Calculated properties

compound; symmetry; method; remark; calculated band gap [eV]; measured
Sn₂P₂S₆ (tin hexathiohypodiphosphate); No. 148; GW (G₀W₀@r2SCAN); -; 2.39; -
Sc₂MgRu; No. 123; DFT (r2SCAN); -; 0.00; -
BaCoSi₂; No. 166; DFT (r2SCAN); -; 0.00; -
Rb2Er2HfTe6; C2/m; hybrid DFT (HSE06); 4f levels left out; 1.43; -
Rb₃AgPd₂F₉; No. 164; hybrid DFT (HSE06); -; 0.00; -
MgMnS₂; No. 160; hybrid DFT (HSE06); -; 3.62; -
Ca₂FeAlO₅ (C4AF); No. 62; hybrid DFT (HSE06); -; 3.62; -
Li₂CeNdO₂Te₂; No. 99; hybrid DFT (HSE06); 4f levels left out; 2.65; -
In2GeTe4; I-4; hybrid DFT (HSE06); -; 1.06; -
Ba₂Zn₂O₂TeSe; No. 156; hybrid DFT (HSE06); -; 1.94; -
LaHgTc₂O₈; No. 164; hybrid DFT (HSE06); -; 0.00; -
PbAl2I2Br6; C2/m; hybrid DFT (HSE06); -; 3.96; -
MnRuRhSb; F-43m; DFT (r2SCAN); -; 0.00; -
LiNiGaF₆; No. 102; hybrid DFT (HSE06); -; 6.58; -
MgRh4ZnAl2; P4/mmm; DFT (r2SCAN); -; 0.00; -
AgRuO₄; No. 88; hybrid DFT (HSE06); -; 0.77; -
Na₂ZrSn₃Se₆; No. 12; r2SCAN+rVV10; -; 0.79; -
HfSiTe (hafnium silicon telluride); No. 129; hybrid DFT (HSE06); -; 0.00; -
LaVB4; P6/mmm; DFT (r2SCAN); -; 0.00; -
Cs2PdI2Cl2; Cmmm; hybrid DFT (HSE06); -; 2.16; -
Sn(HF₂)F₃; No. 15; hybrid DFT (HSE06); -; 6.54; -
LaAuSb₂; No. 129; r2SCAN+rVV10; -; 0.00; band gap = 0 eV (a metal, no gap)
Cs₂UI₄Br₂; No. 2; hybrid DFT (HSE06); -; 2.58; -
Eu₂BiS₄; No. 62; hybrid DFT (HSE06); -; 0.00; -
ScMgPd₂; No. 225; DFT (r2SCAN); -; 0.00; -
LuAgP2S6; P-31c; hybrid DFT (HSE06); -; 3.29; -
CsAgCu₂Br₄; No. 23; hybrid DFT (HSE06); -; 3.33; -
Cr₃Mn; No. 123; DFT (r2SCAN); -; 0.00; -
Pt2HfGe; Cmcm; hybrid DFT (HSE06); -; 0.00; -
MgPtIrO₆; No. 163; hybrid DFT (HSE06); -; 1.25; -
PbPd₂O₄; No. 88; hybrid DFT (HSE06); -; 0.00; -
C₁₄H₁₈CdO₁₂S₂; No. 2; r2SCAN+rVV10; -; 2.70; -